First-principles data

formula  symmetry  system  theory  remark  result  expt.
SnCdTe2  No. 160  +4.5% shear strain between [1-100] and [11-20]  PBE+D3(BJ)  -  mean distance to the nearest neighbour 2.837 Å; shortest distance from Sn to its first shell of neighbours 2.865 Å; longest distance from Sn to its first shell of neighbours 2.983 Å  -
ordered Sn0.5Ge1.5SiAs4  No. 6  -  LDA  -  density of states within about 0.4 eV of the Fermi level 0.233 states/eV per atom  -
ordered BaZr0.5Ti0.5O3  No. 38  -  LDA  -  mean electron mass 0.62 electron masses  -
HfMoN2  No. 174  -  GGA-PBEsol  -  density of states within about 0.4 eV of the Fermi level 0.193 states/eV per atom  -
Ag6GaSb  No. 25  -2.25% uniaxial strain along [100]  SevenNet-l3i5 (machine-learned potential)  -  energy relative to the unstrained cell 1.029 meV/atom; uniaxial stress, positive in tension -0.813 GPa  -
Ba3SnTi2O9  No. 65  -  MACE-MPA-0+D3(BJ) (machine-learned potential)  without LO-TO splitting  top optical phonon 717 cm⁻¹  -
LuAlO3  No. 161  +1.6% biaxial strain in the (0001) plane  LAK  -  hole mass (harmonic mean over directions) 0.918 m_e; mean in-plane stress, positive in tension 7.892 GPa  -
TaMoTe4  -  sheet  WC  -  density of states within about 0.2 eV of the Fermi level 0.724 states/eV per atom  -
ZrS2  No. 164  -  PBE+D3(BJ)  -  calculated band gap 0.7 eV  band gap = 1.82 eV
Li2AgAl3O6  C2/m  -1.6% biaxial strain in the (001) plane  PBE+D3(BJ)  doubtful  hole mass (harmonic mean over directions) 3.593 m_e  -
ordered SiAs0.5P0.5  -  2D sheet, -1% biaxial strain in its plane  HSE06@PBE  -  calculated smallest direct gap 2.583 eV  -
ordered Ga0.75Al0.25N  No. 6  Pm order with 33% unlike pairs  SevenNet-0 (machine-learned potential)  -  energy of formation -0.8 eV per atom  -
CuTiS2  No. 166  -  MACE-MPA-0 (machine-learned potential)  -  volume 18 Å³ per atom  -
demicheleite-(Br) (BiSBr)  Pnma  -  PET-MAD-S 1.6+D3(BJ) (machine-learned potential)  -  volume 27 Å³ per atom  volume = 26.00 Å³/atom (diffraction)
GeSb2Te4  -  sheet  LAK  -  calculated band gap 0.5 eV  -
BaCdFeH6  No. 216  on the lattice of BaSrFeH6  GGA-PBEsol  without LO-TO splitting  top optical phonon 1669 cm⁻¹  -
SrNbBiS6  No. 149  -  LDA  -  volume 23 Å³ per atom  -
La2TiBiO6  No. 146  at 4 GPa  PBE+U  -  net moment 0.1 μB per atom  -
InAlNSb  No. 156  +4.5% shear strain between [11-20] and [1-100]  GGA-PBEsol  -  density of states within about 0.2 eV of the Fermi level 0.238 states/eV per atom; shear stress 0.777 GPa  -
orthorhombic MgSiN2  No. 33  -2% biaxial strain in the (100) plane  GGA-PBEsol  -  mean electron mass 0.36 electron masses  -
ordered Sn0.75Ge0.25O  No. 12  at 4.5 GPa  rev-vdW-DF2  doubtful  hole mass (harmonic mean over directions) 1.371 m_e  -
Ag11CuSn4  No. 25  +1.2% biaxial strain in the (001) plane  LDA  doubtful: the k-mesh, or the interpolation on it, may be too coarse  density of states within about 0.4 eV of the Fermi level 0.250 states/eV per atom  -
AuSbTe2  No. 156  -  PET-OMat-S (machine-learned potential)  without LO-TO splitting  top optical phonon 131 cm⁻¹  -
matlockite-type BaFBr  P4/nmm  -2.4% uniaxial strain along [110]  GGA-PBEsol  without LO-TO splitting  top optical phonon 266 cm⁻¹  -
C  -  2D sheet, -2.4% biaxial strain in its plane  LCBOP (force field)  -  energy relative to the unstrained cell 42.01 meV/atom; mean in-plane stress, positive in tension -11.52 N/m  -
Fe2MnPtNi4  No. 25  -  optB88-vdW  not the ground state; doubtful: it includes the strain energy of another functional's geometry  energy of formation -0.1 eV per atom  -
bcc Pd  -  -  GGA-PBEsol  -  density of states within about 0.2 eV of the Fermi level 1.244 states/eV per atom; mean Fermi velocity 4.918 10⁵ m/s  -
GeZrO4  P21/m  -1% uniaxial strain along [010]  GGA-PBE  -  mean electron mass 1.16 electron masses  -
cuprite Cu2O  -  +4.5% biaxial strain in the (001) plane  GGA-PBEsol  -  lowest optical phonon at the zone centre (negative if imaginary) 56.96 cm⁻¹  -
zinc-blende ZnO  -  -4.5% biaxial strain in the (110) plane, other dimensions held  Tersoff (force field)  -  energy relative to the unstrained cell 48.79 meV/atom; mean in-plane stress, positive in tension -15.69 GPa  -
SrPbZrHfO6  No. 82  -  MACE-MPA-0+D3(BJ) (machine-learned potential)  -  volume 14 Å³ per atom  -
CrI3  -  2D sheet  HSEsol  -  calculated band gap 2.1 eV  -